Calculated properties

[vdW-DF-cx] Na5CoSO2 (P4/mmm), -1.5% biaxial strain in the (001) plane, other dimensions held: net magnetic moment = 0.22 μB per atom
[LDA] Ir4CoCu4Al7 intermetallic (Cmm2): net magnetic moment = 0.12 μB per atom
[PBEsol] TiTaCo6 intermetallic (P4/mmm), +1.5% biaxial strain in the (100) plane: net magnetic moment = 0.55 μB per atom
[PBEsol] Sr3ZrTiRuO9 (P3m1): net magnetic moment = 0.13 μB per atom
[SCAN] BaCuB2O5 (C2), +4.5% biaxial strain in the (001) plane: net magnetic moment = 0.11 μB per atom
[PBEsol] vanadium tungsten oxide VWO4 (Cmmm), on the lattice of NbWO4: net magnetic moment = 0.28 μB per atom
[LDA] MnGe3S2Se2 (Imm2), +3% biaxial strain in the (001) plane: net magnetic moment = 0.62 μB per atom
[PBEsol] Mn3Cu3ZnAl5 intermetallic (P4mm): net magnetic moment = 0.53 μB per atom
[PBE+D3(BJ)] Mo3ReS4Se4 (P3m1), at 4 GPa: net magnetic moment = 0.00 μB per atom
[BLYP] cobalt nickel germanide CoNiGe (P3m1): net magnetic moment = 0.14 μB per atom
[PBEsol] FePt intermetallic (R-3m): net magnetic moment = 1.56 μB per atom [experimental value: FePt (P4/mmm): saturation moment per atom = 1.7 μB (magnetization)]
[r²SCAN] RuFe6 intermetallic (C2/m): net magnetic moment = 2.31 μB per atom
[PBEsol] titanium vanadium niobium oxide TiV2NbO8 (Cmmm), +2.4% biaxial strain in the (100) plane: net magnetic moment = 0.25 μB per atom
[LDA] Mn2NAs (P-6m2): net magnetic moment = 0.57 μB per atom
[PBE+D3(BJ)] AlVO2Se2 (P-6m2), at 6 GPa: net magnetic moment = 0.06 μB per atom
[LDA] lithium strontium titanium hydride LiSrTiH6 (F-43m): net magnetic moment = 0.11 μB per atom